Hf2ZrS6 in Cm, -1% uniaxial strain along [100] by r²SCAN0 -> V/N 22.7 A^3/atom
AgAuSn in I4mm by AM05 -> V/N 19.2 A^3/atom
Sc$_3$SbBi$_2$ in P-3m1, lattice parameters set to Y$_3$SbBi$_2$ values by DFT-r2SCAN -> mean nearest-neighbour distance 3.130 Å, average distance from the Sc site to its 6 nearest neighbors 3.143 Å
Mg$_5$CdZn$_4$Sn$_2$ in I4/mmm by PET-OMAD-S (machine-learned potential) -> isotropic shear modulus μ (Hill approximation) 15.35 GPa, E$_{VRH}$ 41.96 GPa, ω$_{max}$(Γ) of the simulation cell 249.7 cm⁻¹, Poisson's ratio (Voigt–Reuss–Hill average) 0.367, longitudinal wave speed c$_L$ in a polycrystal 3.718 km s⁻¹, S-wave velocity of the polycrystalline material 1.705 km s⁻¹
Sr$_2$KTl$_3$O$_4$ in Cm by HSE06+D3(BJ) (remark: doubtful: it includes the strain energy of another functional's geometry) -> alloy formation enthalpy from the R-3m parent compounds SrTl$_2$O$_2$ and SrK$_2$O$_2$ -76.19 meV per atom
SrCaAuP in F-43m by TASK -> electron band mass 0.20 m0
LiCaN in Pnma by DFT-PBEsol (remark: without LO-TO splitting) -> highest phonon wavenumber at q = 0 (without LO–TO splitting) 626 cm⁻¹
W$_2$RuNi in P4/mmm by WC -> formation enthalpy -0.01 eV atom⁻¹
YAg$_5$ in F-43m by DFT-r2SCAN -> lowest zone-center optical phonon frequency (negative if imaginary) 40.63 cm⁻¹
SrV2O6 in C2/m by DFT-PBEsol -> V/N 12.9 A^3/atom; vs experiment: SrV2O6 (Pnma): volume = 12.49 Å³/atom (diffraction)
Li$_2$SnF$_6$ in P-31m by DFT-r2SCAN -> ε(0) 6.6
BaSr$_2$Sc$_4$O$_9$ in R-3m by DFT-PBEsol -> V/N 13.8 A^3/atom